DFT results

| crystal | space group | method | remark | formation enthalpy [eV per atom] | experimental value |
|---|---|---|---|---|---|
| Ag3Zn | Pm-3m, No. 221 | LDA | - | -0.04 | - |
| Cu3SbS4 | P-43m, No. 215 | optPBE-vdW | - | -0.33 | Cu3SbS4 (I-42m): formation enthalpy = -248 kJ/mol (powder, 298 K, EMF) |
| ScGeTe | P4/nmm, No. 129 | optB88-vdW | - | -0.82 | - |
| V4TaCN4 | P3m1, No. 156 | rSCAN | doubtful: it includes the strain energy of another functional's geometry | -1.13 | - |
| Cu2CdSiS3Se | Cm | HSE | doubtful: it includes the strain energy of another functional's geometry | -0.62 | - |
| Nb2WC3 | Cm, No. 8 | HSE | - | -0.20 | - |
| beta-Ag2Se | - | r²SCAN | - | -0.13 | formation enthalpy = -43 kJ/mol, or -0.15 eV/atom (298 K, thermochemical tables) |
| ZnAg2Cu2 | I4/mmm, No. 139 | optB86b-vdW | - | 0.00 | - |
| GaPdLa2 | P4/mmm, No. 123 | r²SCAN | - | -0.69 | - |
| Ga2AlIn2N5 | R3m | r²SCAN | - | -0.52 | - |
| ordered Cd0.2Zn0.8S0.6Se0.4 | R3m, No. 160 | r²SCAN | - | -0.88 | - |
| BaAuSiGe2 | I4mm | GGA-PBEsol | - | -0.51 | - |
| GaPd2Sr | R-3m, No. 166 | r²SCAN | - | -0.74 | - |
| CoLu2MgO6 | R-3, No. 148 | HSE | - | -2.63 | - |
| Ba4BiTe2I | I4/mmm | MS-PBEl | - | -1.66 | - |
| AuAgBaTe2 | Cmme, No. 67 | HSE | - | -0.85 | - |